Q: What does r2SCAN give for a (100) slab of HfTiV2O8 (Cmmm) (9.7 Å film)?
A: The average nearest-neighbor distance ⟨d_NN⟩ is 1.863 angstrom, the slab thickness between the outermost nuclei is 8.977 angstrom and the closest atom–atom distance is 1.770 angstrom.

Q: What does HSE06 give for a neutral Ga vacancy (site 3 of 4) in Ga4AlP2As3 (P1) (30-atom cell)?
A: The theoretical maximum gap around the Fermi energy is 1.490 eV, the theoretical energy of the lowest unoccupied state relative to the highest occupied state is 0.000 eV and the largest single-site spin moment (m_max) is 0.201 μB.

Task: estimate the r2SCAN+D3(BJ)-ATM result for the (001) surface of ScAsSe (Pnma) (13.6 Å film).
Answer: E_vac − E_VBM 4.93 eV

Q: What does PBEsol give for a (11-20) slab of MgCd4S3Se2 (R3m) (8.3 Å film)?
A: The E_vac − E_VBM is 5.91 eV.

Q: What does AM05 give for a neutral Hf vacancy in Hf2CSe (P6_3/mmc) (32-atom cell, from the pure elements) (remark: doubtful: it includes the strain energy of another functional's geometry)?
A: The defect formation energy is 4.28 eV.

Task: estimate the HSE03 result for a (10-10) slab of Sc4PtNi2Au (R-3m) (3.9 Å film).
Answer: density of states within about 0.2 eV of the Fermi energy 0.675 states/eV per atom

Q: What does HSE06 give for a neutral Hf self-interstitial in Hf2Mo2C3 (P-1) (35-atom cell, from the pure elements) (remark: doubtful: it includes the strain energy of another functional's geometry)?
A: The defect formation energy is 6.95 eV.

Task: estimate the optB88-vdW result for a (11-20) slab of NbAuSe2 (P6_3/mmc) (8.5 Å film).
Answer: vacuum work function 4.64 eV

Task: estimate the r2SCAN result for LuAlC (P2_1/m).
Answer: bulk elastic modulus 114 GPa

Q: What does r2SCAN give for a Cr atom occupying a Mo lattice site in VMo2S4 (P-1) (1 in 8) (remark: doubtful: the cells may be in different spin or electronic states, so their differences needn't come from the stated change)?
A: The DOS spin polarization near E_F is 4.92 % and the net spin magnetic moment per cell is 0.164 μB.

Task: estimate the vdW-DF2 result for Be substituting for Ge in ZrGeO4 (C2/c) (1 in 4).
Answer: net spin magnetic moment per cell 2.001 μB and largest single-site spin moment (m_max) 0.495 μB

Q: What does rev-vdW-DF2 give for the (110) surface of ScRu2Bi (Fm-3m) (9.1 Å film) (remark: doubtful)?
A: The density of states within about 0.2 eV of the Fermi energy is 0.742 states/eV per atom.

Task: estimate the PBEsol result for FeCo5Pt4 (Amm2).
Answer: atomic volume 12.7 Å^3/atom

Q: What does r2SCAN+rVV10 give for Ta2NiS4 (P-3m1) (remark: doubtful: differences from other cells or methods may come from unequal k-meshes, smearings or other settings)?
A: The largest single-site spin moment (m_max) is 0.951 μB.

Task: estimate the HSE06 result for a (100) slab of GdVO4 (gadolinium vanadate) (I4_1/amd) (3.6 Å film).
Answer: magnetization M 1.17 μ_B/atom

Task: estimate the EAM (force field) result for TaMo8 (I4/mmm) (remark: without LO-TO splitting).
Answer: maximum zone-center phonon frequency (no LO-TO splitting) 252 1/cm

Task: estimate the LDA result for a (11-20) slab of LiNbO3-type magnesium metastannate (7.9 Å film) (remark: doubtful: it includes the strain energy of another functional's geometry).
Answer: surface formation energy 1.91 J/m²

Q: What does PBEsol give for a slab model of the (001) surface of Ni4ZnO5 (about 7 Å thick ({110} on the underlying cubic axes), with Fe for the outermost Ni)?
A: The density of states within about 0.2 eV of the Fermi energy is 0.507 states/eV per atom, the DOS spin polarization near E_F is -50.65 % and the largest single-site spin moment (m_max) is 3.368 μB.

Q: What does optB88-vdW give for a (110) slab of Cs2TcBr6 (Fm-3m) (14.8 Å film) (remark: doubtful: it includes the strain energy of another functional's geometry)?
A: The surface formation energy is 0.26 J/m².

Q: What does HSE06 give for a neutral Zr vacancy (site 1 of 2) in Zr2TiGeO8 (P1) (36-atom cell)?
A: The theoretical maximum gap around the Fermi energy is 2.338 eV, the theoretical energy of the lowest unoccupied state relative to the highest occupied state is 2.338 eV, the net spin magnetic moment per cell is 4 μB and the largest single-site spin moment (m_max) is 1.212 μB.

Q: What does MACE-MPA-0 (machine-learned potential) give for Ti12CO3N2 (Cmm2)?
A: The formation enthalpy is -1.51 eV/atom.

Q: What does PBEsol give for a neutral K vacancy (9-fold site) in K3Ag2F7 (Ccce) (24-atom cell)?
A: The mean outward relaxation of the nearest neighbours around the defect is 0.073 angstrom and the maximum change in position of a host atom is 0.344 angstrom.

Task: estimate the HSE12 result for Ca2VIr3 (P6_3/mmc).
Answer: theoretical band gap 0.00 eV

Task: estimate the HSE06 result for Bi substituting for Mg in MgF2 (Pbcn) (1 in 8).
Answer: theoretical maximum gap around the Fermi energy 4.990 eV, theoretical energy of the lowest unoccupied state relative to the highest occupied state 2.104 eV, net spin magnetic moment per cell 1 μB and largest single-site spin moment (m_max) 0.460 μB
As measured, undoped MgF2 (P42/mnm) has a band gap of 12.4 eV (reflectance).